HfSiC2 (space group P63mc)
functional: DFT-r2SCAN
cell volume per atom: 13.1 Å3/atom

Sn₂Pb₃Si₃ (space group P3m1, #156)
functional: DFT-r2SCAN
DOS within ~0.2 eV of EF: 0.103 states/eV per atom

PbLi₆Sc (space group R-3m, #166)
functional: LAK
DOS within ~0.2 eV of EF: 0.655 states/eV per atom

AlBSF4 (space group F-43m)
functional: SevenNet-0 (machine-learned potential)
cell volume per atom: 12.5 Å3/atom

ZnSn3O4 (space group I4mm), -1% uniaxial strain along [001]
functional: SevenNet-l3i5+D3(BJ) (machine-learned potential)
E_strain: 0.150 meV per atom
σ (uniaxial, tension positive): -0.282 GPa

β1-Ni₃Si, -1% biaxial strain in the (001) plane
functional: PET-OMat-S (machine-learned potential)
cell volume per atom: 10.6 Å3/atom

1T-HfS₂ (space group P-3m1, #164), +2.4% biaxial strain in the (0001) plane
functional: PBE+D3(BJ)
a: 3.685 angstrom
cell length c: 5.699 angstrom
volumetric mass density: 6.012 g/cm^3
⟨dNN⟩: 2.554 angstrom
minimum first-shell coordination distance d_min of Hf: 2.554 angstrom
distance from Hf to its farthest first-shell neighbor: 2.554 angstrom
experimental value: unstrained HfS2 (1T layered, P-3m1): a = 3.63, c = 5.86 Å; unstrained HfS2 (P-3m1): density = 6.03 g/cm³

CsCl-type VRu
functional: DFT-PBE
cell volume per atom: 13.5 Å3/atom
experimental value: volume = 13.50 Å³/atom (diffraction)